Calculated properties

1. (0001)-oriented D019 Zr3Al surface, film 10.0 angstroms in thickness: optB86b-vdW (remark: doubtful: it includes the strain energy of another functional's geometry) surface energy per unit area 1.92 J m-2
2. PtNiGe2 (Pmn21), (100) surface, 5.4 Å film: PET-OMat-S (machine-learned potential) surface energy per unit area 1.13 J m-2
3. (100)-oriented TiVGe2Si2 surface (C2, no. 5), film 6.3 angstroms in thickness: PBEsol surface energy per unit area 1.85 J m-2
4. (11-20)-oriented HfTiSi2C4 surface (P3m1, no. 156), film 6.5 angstroms in thickness: PBE surface energy per unit area 1.50 J m-2
5. wurtzite AlN (P63mc), (10-10) surface, 10.8 Å film: LDA surface energy per unit area 2.49 J m-2
6. (11-20)-oriented hexagonal VB2 surface, film 7.5 angstroms in thickness: MS2 (remark: doubtful: it includes the strain energy of another functional's geometry) surface energy per unit area 3.30 J m-2
7. (100)-oriented ordered GaP0.5As0.5 surface (Pmn21, no. 31), film 3.9 angstroms in thickness: revPBE+D3 (remark: doubtful: it includes the strain energy of another functional's geometry) surface energy per unit area 0.79 J m-2
8. (10-10)-oriented wurtzite InSb surface, film 15.9 angstroms in thickness: PBE (remark: doubtful: it includes the strain energy of another functional's geometry) surface energy per unit area 0.34 J m-2
9. (11-20)-oriented TaCu surface (R-3m, no. 166), film 9.7 angstroms in thickness: PBE (remark: doubtful: it includes the strain energy of another functional's geometry) surface energy per unit area 1.86 J m-2
10. (010)-oriented ordered NiGe0.5Si0.5 surface (Pmc21, no. 26), film 11.5 angstroms in thickness: PBE surface energy per unit area 1.90 J m-2
11. (11-20)-oriented In2CS surface (R3m, no. 160), film 5.7 angstroms in thickness: PET-MAD-S 1.6 (machine-learned potential) surface energy per unit area 0.96 J m-2
12. InGaBi2 (P3m1), (11-20) surface, 9.4 Å film: PBE+D3 (remark: doubtful: it includes the strain energy of another functional's geometry) surface energy per unit area 0.35 J m-2
13. (010)-oriented Pb2ZrTiO6 surface (Amm2, no. 38), film 12.0 angstroms in thickness: PBEsol surface energy per unit area 0.82 J m-2
14. Fe (Fm-3m), (110) surface, 9.6 Å film: WC (remark: doubtful: it includes the strain energy of another functional's geometry) surface energy per unit area 3.61 J m-2; vs experiment: Fe (Im-3m): mean surface energy = 2.475 J/m² (extrapolated to 0 K, from the liquid's surface tension)
15. (11-20)-oriented ordered Sc0.5In0.5N surface (R-3m, no. 166), film 11.5 angstroms in thickness: PBE surface energy per unit area 1.94 J m-2
16. (100)-oriented CoNiSi2 surface (P21, no. 4), film 8.9 angstroms in thickness: PBE surface energy per unit area 1.93 J m-2
17. (100)-oriented HfZrN surface (Pmn21, no. 31), film 6.6 angstroms in thickness: PBE surface energy per unit area 2.24 J m-2
18. Nb (Im-3m), (111) surface, 7.6 Å film: optB88-vdW (remark: doubtful: it includes the strain energy of another functional's geometry) surface energy per unit area 2.52 J m-2; vs experiment: Nb (Im-3m): mean surface energy = 2.1 J/m² (high temperature, printed temperature unit doubtful)
19. (001)-oriented Ta2NbC3 surface (Immm, no. 71), film 9.5 angstroms in thickness: LDA (remark: doubtful: it includes the strain energy of another functional's geometry) surface energy per unit area 3.82 J m-2
20. (010)-oriented FeNiB2 surface (Pmn21, no. 31), film 5.2 angstroms in thickness: PET-OMAD-S (machine-learned potential) surface energy per unit area 2.67 J m-2
21. (001)-oriented rock-salt InN surface (Fm-3m, no. 225), film 4.7 angstroms in thickness: r²SCAN surface energy per unit area 0.98 J m-2
22. Lu2Pd2Pb (P4/mbm), (100) surface, 11.5 Å film: PBEsol surface energy per unit area 1.32 J m-2
23. Li2ClF (P4/mmm), (110) surface, 21.2 Å film: r²SCAN surface energy per unit area -0.28 J m-2
24. (11-20)-oriented ordered Zr0.5Ti0.5N surface (R-3m, no. 166), film 9.4 angstroms in thickness: optB88-vdW (remark: doubtful: it includes the strain energy of another functional's geometry) surface energy per unit area 2.88 J m-2
25. (100)-oriented RuCuAl4 surface (I422, no. 97), film 9.0 angstroms in thickness: PET-OMAD-S (machine-learned potential) surface energy per unit area 1.82 J m-2
26. (001)-oriented KSbS2 surface (C2/c, no. 15), film 5.8 angstroms in thickness: PET-OMAD-S (machine-learned potential) surface energy per unit area 0.18 J m-2
27. (100)-oriented WRuO4 surface (Cmmm, no. 65), film 13.6 angstroms in thickness: PW91 (remark: doubtful: it includes the strain energy of another functional's geometry) surface energy per unit area 1.23 J m-2
28. (110)-oriented VNbC2 surface (P4/mmm, no. 123), film 8.7 angstroms in thickness: PBEsol (remark: doubtful: it includes the strain energy of another functional's geometry) surface energy per unit area 1.53 J m-2
29. (100)-oriented In5P2As2Sb surface (I-4m2, no. 119), film 6.4 angstroms in thickness: revTPSS (remark: doubtful: it includes the strain energy of another functional's geometry) surface energy per unit area 0.50 J m-2
30. (001)-oriented rock-salt NiO surface, film 4.1 angstroms in thickness: r²SCAN (remark: not the ground state; doubtful: it includes the strain energy of another functional's geometry) surface energy per unit area 0.69 J m-2
31. (010)-oriented ordered CdS0.75Se0.25 surface (Cm, no. 8), film 8.5 angstroms in thickness: PBE+D3 surface energy per unit area 0.52 J m-2
32. SrLi4CTe (R3m), (11-20) surface, 8.5 Å film: PBE (remark: doubtful: the cells may differ in a second way, such as a distortion that only some of them made, so their differences needn't come from the stated change) surface energy per unit area 0.19 J m-2